Calculated properties

crystal	symmetry	case	method	remark	volume [Å³/atom]	measured
gallium orthotantalate	Cmc2_1	-1% isotropic strain within the (010) plane	PET-OMat-S (machine-learned potential)	-	13	-
Zn4Se3Te	P3m1	-	SevenNet-l3i5 (machine-learned potential)	-	25	-
Pb2BiTaO6	Pmm2	-	rVV10	-	17	-
LiGaAs2O7	C2	-	PBE	-	12	-
Ga3AlP4	Amm2	at 4.5 GPa	rSCAN	-	20	-
ScB2As3	P-6m2	-	PBE+D3(BJ)	-	16	-
zincblende zirconium(IV) carbide	F-43m	-	optB88-vdW	-	17	ZrC (Fm-3m): volume 12.98 Å³/atom (298 K, diffraction)
PtNiCu2	R3m	-	EAM (force field)	-	12	-
MnO	P42/mmc	-	MACE-MPA-0 (machine-learned potential)	not the ground state	14	MnO (Fm-3m): volume 10.99 Å³/atom (diffraction)
YTiGe	P4/nmm	-2.4% isotropic strain within the (001) plane	MACE-MPA-0 (machine-learned potential)	-	20	unstrained YTiGe (P4/nmm): volume 20.85 Å³/atom (diffraction)
PbHg4S5	Imm2	-	PET-OMat-S (machine-learned potential)	-	29	-
HfCo6Ge6	P6/mmm	-0.8% [1-100] uniaxial strain	SevenNet-l3i5 (machine-learned potential)	-	13	-
barium metatitanate	Pm	+1.5% isotropic strain within the (001) plane	PBEsol	-	13	unstrained BaTiO3 (R3m): volume 12.84 Å³/atom (diffraction)
RhCo	P-6m2	-2.4% biaxial strain in the (10-10) plane	SevenNet-l3i5 (machine-learned potential)	-	12	-
L12 yttrium trialuminide	-	-	PBEsol	-	19	-
Ag3In3Sn2	Pmm2	at 1 GPa	LDA	-	21	-
platinum	-	-	PBE	-	16	volume 15.09 Å³/atom (diffraction)
LiAuO2	C2/c	-	PBE+D4	-	13	-
Ni4GeSi3	R3	-3% biaxial strain in the (0001) plane	MACE-MPA-0 (machine-learned potential)	-	11	-
HfZrN2	P-6m2	-	PW91	-	12	-
NbW2MoS8	P3m1	-0.5% isotropic strain within the (0001) plane	rev-vdW-DF2	-	18	-
HfPtS2Se2	P3m1	-1% uniaxial strain along [1-100]	PBE+D3(BJ)	-	22	-
FePtNi6	P4/mmm	+3% uniaxial strain along [100]	MACE-MPA-0 (machine-learned potential)	-	12	-
Cd4SeTe3	P3m1	+1% isotropic strain within the (0001) plane	MACE-MPA-0 (machine-learned potential)	-	36	-